Computed values

Task: estimate the MACE-MPA-0 (machine-learned potential) result for AlSn3Cu2 [#42] (-2.4% strain applied along the [010] axis).
Answer: lowest zone-center optical phonon frequency (negative if imaginary) 56.03 cm^-1

Q: What does r²SCAN give for In2Ga2AlP5 [#44] (remark: without LO-TO splitting)?
A: The highest Γ-point phonon frequency is 428 cm^-1.

Task: estimate the MACE-MPA-0 (machine-learned potential) result for Ni4ZnSb [#12].
Answer: lowest zone-center optical phonon frequency (negative if imaginary) 36.04 cm^-1

Task: estimate the TM result for AgSnBi [#216].
Answer: density of electronic states g(E) within roughly 0.2 eV on either side of the Fermi level 0.343 states/eV per atom and mean Fermi speed 6.045 10⁵ m/s

Task: estimate the PET-OMat-S (machine-learned potential) result for Y4RuNi3 [#123].
Answer: average volume per atom 19.4 Å³/atom

Q: What does GGA-PBEsol give for K2NiBr5 [#107] (remark: doubtful: the gap is so narrow that the bands may be inverted)?
A: The m_e* is 1.05 m0.

Q: What does GGA-PBEsol give for Ni7Cu [#225]?
A: The magnetic moment is 0.48 μ_B/atom.

Q: What does r²SCAN+D3(BJ) give for GaAlBAs3 [#156]?
A: The average volume per atom is 19.6 Å³/atom.

Task: estimate the DFT-LDA result for Ti2CuAl3 [#166].
Answer: magnetic moment 0.00 μ_B/atom

Q: What does GGA-PBEsol give for B2 MnRh (remark: not the ground state)?
A: The average volume per atom is 13.3 Å³/atom.
In the lab, MnRh (Pm-3m) shows a volume of 14.20 Å³/atom (diffraction).

Task: estimate the HSE result for L12 CrPd3 [Pm-3m] (remark: not the ground state).
Answer: magnetic moment 0.88 μ_B/atom

Q: What does r²SCAN give for Heusler VRu2Si (remark: not the ground state)?
A: The average volume per atom is 12.9 Å³/atom.

Q: What does GGA-PBEsol give for Al3PAsSb [#156] ((11-20) biaxial strain, ε_∥ = +2.4%, ε_⊥ = 0)?
A: The total energy per atom referenced to zero strain is 13.40 meV atom⁻¹ and the average in-plane normal stress (+ tensile, − compressive) is 3.590 GPa.

Q: What does r²SCAN give for Ca3W2N6 [#139] (remark: without LO-TO splitting)?
A: The highest Γ-point phonon frequency is 941 cm^-1.

Task: estimate the r²SCAN result for AgBi3S6 [#2] (+1.6% strain applied along the [010] axis).
Answer: cell parameter a 4.181 Å, unit cell dimension b 7.064 Å, lattice constant c 8.737 Å, D_calc 6.203 g/cm3, average nearest-neighbor distance ⟨d_NN⟩ 2.591 Å and minimum distance from S to its nearest neighbors 2.416 Å

Task: estimate the r²SCAN+SOC result for Hf2MoPd [Cmmm].
Answer: average volume per atom 18.0 Å³/atom

Q: What does GGA-PBEsol give for InAlPSb [Pmc21]?
A: The hole conductivity effective mass (directional harmonic mean) is 0.177 m0, the Voigt–Reuss–Hill shear modulus is 29.20 GPa, the modulus of elasticity (Hill average) is 75.42 GPa, the maximum zone-centre vibrational frequency of the computational cell is 425.2 cm^-1, the Poisson's ratio (Hill) is 0.291 and the H_V (empirical estimate) is 4.409 GPa.

Q: What does GGA-PBEsol give for KTlGeCl5Br [#44]?
A: The m_e* is 0.40 m0.

Q: What does MACE-MPA-0 (machine-learned potential) give for NiInSn [#139]?
A: The incompressibility is 69 GPa.

Task: estimate the rVV10 result for In2Sb2S3Se3 [#160] ((0001) biaxial strain, ε_∥ = +2%, ε_⊥ = 0).
Answer: lowest zone-center optical phonon frequency (negative if imaginary) 12.56 cm^-1

Q: What does HSE give for NiGe2 [#225] (remark: doubtful: it includes the strain energy of another functional's geometry)?
A: The enthalpy of formation is -0.15 eV/atom.

Task: estimate the GGA-PBEsol result for Hf4InGeN2 [#187].
Answer: enthalpy of formation -1.18 eV/atom

Q: What does PET-OMAD-S (machine-learned potential) give for V2NAs [#194]?
A: The enthalpy of formation is -0.91 eV/atom.

Task: estimate the r²SCAN result for Pb6S5Te [#12] (remark: without LO-TO splitting).
Answer: highest Γ-point phonon frequency 212 cm^-1

Q: What does HSE give for K3F2Br [#71]?
A: The incompressibility is 21 GPa.

Task: estimate the DFT-LDA result for GaN [#194] (remark: doubtful: it includes the strain energy of another functional's geometry).
Answer: energy difference ΔE with respect to the wurtzite phase 585.9 meV atom⁻¹

Q: What does v2-sregTM give for Fe2Pd4CuPt [#65] (under an applied pressure of 4 GPa)?
A: The density of electronic states g(E) within roughly 0.2 eV on either side of the Fermi level is 0.597 states/eV per atom, the spin polarization near E_F is -39.73 % and the maximum site-projected spin moment is 3.267 Bohr magnetons.

Q: What does GGA-PBEsol give for TaW3 [P4/nmm]?
A: The calculated VBM–CBM gap is 0.00 eV.

Q: What does rigid-ion Morse (force field) give for LN-type ZnTiO3 (-3% strain applied along the [0001] axis)?
A: The average volume per atom is 10.0 Å³/atom.

Task: estimate the PET-OMAD-S (machine-learned potential) result for Ga2AlP2As [#44].
Answer: average volume per atom 21.0 Å³/atom

Q: What does GGA-PBEsol give for Al2B3P4N [#160]?
A: The enthalpy of formation is -0.02 eV/atom.

Q: What does PET-OMAD-S+D3(BJ) (machine-learned potential) give for In2Ga2AlAs5 [#44]?
A: The Voigt–Reuss–Hill shear modulus is 30.61 GPa, the modulus of elasticity (Hill average) is 79.32 GPa, the Poisson's ratio (Hill) is 0.295, the H_V (empirical estimate) is 4.623 GPa, the polycrystalline longitudinal elastic wave velocity v_l is 4.455 km/s and the transverse wave speed c_T in a polycrystalline solid is 2.400 km/s.